DFT results

| formula | space group | theory | result | experiment |
|---|---|---|---|---|
| PbCa5Br12 | C2/m | r²SCAN+rVV10 | average partial charge on calcium by Bader partitioning 1.56 e; average partial charge on lead by Bader partitioning 1.19 e; average partial charge on bromine by Bader partitioning -0.75 e | - |
| YSe2 | P21/c | r²SCAN shifted to the HSE06 gap | computed absorption edge offset above Eg 1.14 eV; threshold energy for direct absorption of 10 per micrometer 1.73 eV; ideal PCE at 0.5 μm absorber thickness (direct transitions only) 5.5 % | - |
| Al2Ni9Sc | P4/mmm | r²SCAN | volume scaling exponent of the magnetic moment 1.15; bulk modulus 187 GPa | - |
| C14H15N5S | P-1 | r²SCAN+rVV10 | effective hole mass 27° away from the [01−1] direction 1.1 m_e; effective hole mass 5° away from the [111] direction 2.7 m_e; effective hole mass 17° away from the [10−1] direction 6.8 m_e | - |
| TiSi2-type Al2Ru | - | r²SCAN | B/G 1.60; longitudinal wave velocity 7.35 km/s; shear sound velocity 4.29 km/s; average sound velocity 4.76 km/s; Debye characteristic temperature 592 K; lower limit of lattice thermal conductivity 1.5 W/m-K | Debye temperature 520 K (orthorhombic TiSi2 type, ceramic, from elastic constants, ultrasonic pulse echo) |
| Cu8Sr8O17 | C2/m | r²SCAN | mean Bader basin volume V_Bader of Sr 15.5 Å3; mean Bader basin volume V_Bader of Cu 11.5 Å3; mean Bader basin volume V_Bader of O 12.5 Å3 | - |
| PtIr2Ni | Pmm2 | r²SCAN | on-site magnetic moment m_Ni 0.53 Bohr magnetons; on-site magnetic moment m_Pt 0.07 Bohr magnetons | - |
| Cu2Pd5Ca2Ge | P4/mbm | r²SCAN | heat of formation -0.51 eV per atom | - |